SevenNet-l3i5 (machine-learned potential) run on TiNiGe2 [Pmn21], -1.5% biaxial strain in the (001) plane (remark: doubtful: it relaxed to a cell whose proportions differ from the given one's by over 8%) finished: energy relative to the unstrained cell = 4.052 meV/atom, mean in-plane stress, positive in tension = -2.899 GPa
DFT-r2SCAN run on Mg2Zn3O5 [Imm2], +3% biaxial strain in the (010) plane finished: electron effective mass = 0.27 m_e
DFT-PBEsol run on anatase TiO2 [I41/amd] (remark: without LO-TO splitting) finished: highest zone-center phonon = 622 cm-1 [experiment: highest zone-centre phonon 639 cm⁻¹ (anatase, powder, Raman)]
PET-MAD-S 1.6 (machine-learned potential) run on AlAsIr2Pt2 [P4mm, #99] finished: lowest optical phonon at the zone centre (negative if imaginary) = -26.48 cm⁻¹